With MACE-MPA-0 (machine-learned potential), we obtain for CaCoAlSi₂ (space group I4̄m2) a bulk modulus of 110 GPa.

With SevenNet-0 (machine-learned potential), we obtain for WNi₂ (space group Immm) a bulk modulus of 280 GPa.

Calculations on LuScCu2O2Se2 (space group P4mm) with PBEsol+U+D3(BJ)-ATM yield a bulk modulus of 106 GPa.

Calculations on ZrSn₂O₆ (space group P3̄1m) with vdW-DF3-opt1 yield a bulk modulus of 191 GPa.

With PET-OMAD-S (machine-learned potential), we obtain for C40 CrSi2 (space group P6222) a bulk modulus of 202 GPa. Experimentally, it has a bulk modulus of 172 GPa (single crystal).

Calculations on Sn₂TiSe₆ (space group C2/m) with r2SCAN+rVV10 yield a bulk modulus of 32 GPa.

With rVV10, we obtain for Sc₂O₂Se (space group P3̄m1) a bulk modulus of 128 GPa.

Calculations on CaCdSi (space group P4/nmm) with GGA-PBEsol yield a bulk modulus of 58 GPa.

Calculations on In₃Al₂NAs₄ (space group R3m) with PET-MAD-S 1.6 (machine-learned potential) yield a bulk modulus of 69 GPa.

With PET-OMat-S (machine-learned potential), we obtain for Ti₃Mg₂ (space group R3̄m) a bulk modulus of 60 GPa.

With GGA-PBEsol, we obtain for Ti4W3Al (space group Pmmm) a bulk modulus of 178 GPa.

With SevenNet-0 (machine-learned potential), we obtain for MgCdSn₂P₂As₂ (space group P1) a bulk modulus of 50 GPa.

Calculations on SnHf₂SiO₈ (space group Immm) with PET-OMAD-S (machine-learned potential) yield a bulk modulus of 218 GPa.

With GGA-PBEsol, we obtain for HfZrAl4 (space group F-43m) a bulk modulus of 122 GPa.

Calculations on Ba3Mn2O5 (space group Immm) with GGA-PBEsol (remark: not the ground state) yield a bulk modulus of 100 GPa.

With PET-OMat-S (machine-learned potential), we obtain for ZrTaWMo (space group Pm) a bulk modulus of 180 GPa.

Calculations on MnFe₂ (space group Cmcm) with MEAM (force field) yield a bulk modulus of 150 GPa.

With optB88-vdW, we obtain for GeSb₂S₂Te₂ (space group R3m) a bulk modulus of 35 GPa.

With PET-OMat-S+D3(BJ) (machine-learned potential), we obtain for MgZnGeO₄ (space group Imma) a bulk modulus of 157 GPa.

Calculations on La₃AgAl₃Ge₂ (space group P6̄2m) with GGA-PBEsol yield a bulk modulus of 75 GPa.

Calculations on MgCd4S2Se3 (space group R3m) with PET-OMAD-S+D3(BJ) (machine-learned potential) yield a bulk modulus of 58 GPa.

With PET-OMAD-S (machine-learned potential), we obtain for Ti2MoSi6 (space group C222) a bulk modulus of 156 GPa.

Calculations on Nb₆W (space group C2/m) with GGA-PBEsol yield a bulk modulus of 197 GPa.

With GGA-PBEsol, we obtain for aluminium monoxycarbide (space group P4̄m2) a bulk modulus of 156 GPa.